Zr<sub>5</sub>AgSb<sub>3</sub> (P6<sub>3</sub>/mcm, No. 193); DFT-r2SCAN; mass density 7.99 g/cm^3; formation energy with respect to competing phases -23 meV per atom; cohesion energy 5.04 eV per atom; Fermi-level density of states 0.49 per eV per atom
Mn<sub>2</sub>CrCl<sub>6</sub> (C2/m, No. 12); a test of r²SCAN+U's magnetic order (no splitting calculated); HSE06-calculated average altermagnetic (AM) splitting of opposite-spin bands 0.000 eV
CsGd<sub>2</sub>Pt<sub>7</sub> (R-3m, No. 166); DFT-r2SCAN; bulk modulus B<sub>0</sub> 46 GPa
Cs2KBiBr6 (I4/m), gap: HSE06, wavelength: 805, thickness: 500; an independent-particle absorption spectrum with spin-orbit coupling (PBE, with HSE06's shift); Abbe number ν<sub>d</sub> with spin-orbit interaction included 11.6
SrMgN<sub>2</sub> (P6<sub>3</sub>/mmc, No. 194); DFT-r2SCAN; net magnetization 0.0 μB per atom
FeCrF<sub>6</sub> (P4<sub>2</sub>nm, No. 102); r²SCAN+rVV10; computed band gap E<sub>g</sub> 1.5 eV
K<sub>2</sub>HfBr<sub>6</sub> (potassium hexabromohafnate) (I4/m, No. 87); r²SCAN+rVV10; E<sub>f</sub> -1.8 eV per atom
Hf3Ru3Ge2P (P-62m); DFT-r2SCAN; bulk modulus B<sub>0</sub> 210 GPa
Cs<sub>2</sub>KAgF<sub>6</sub> (Fm-3m, No. 225); DFT-r2SCAN; cell volume per atom 20 Å³ per atom [experiment: volume 19.31 Å³/atom (diffraction)]
Sr<sub>2</sub>OsO<sub>5</sub> (C2/c, No. 15); DFT-r2SCAN; computed band gap E<sub>g</sub> 0.3 eV
Ta<sub>5</sub>Ir<sub>2</sub>B<sub>12</sub> (R3m, No. 160); DFT-PBE; E<sub>f</sub> -0.5 eV per atom
LaNiSb<sub>2</sub> (P4/nmm, No. 129); DFT-r2SCAN; rigidity modulus 27 GPa; elastic modulus (E) 73 GPa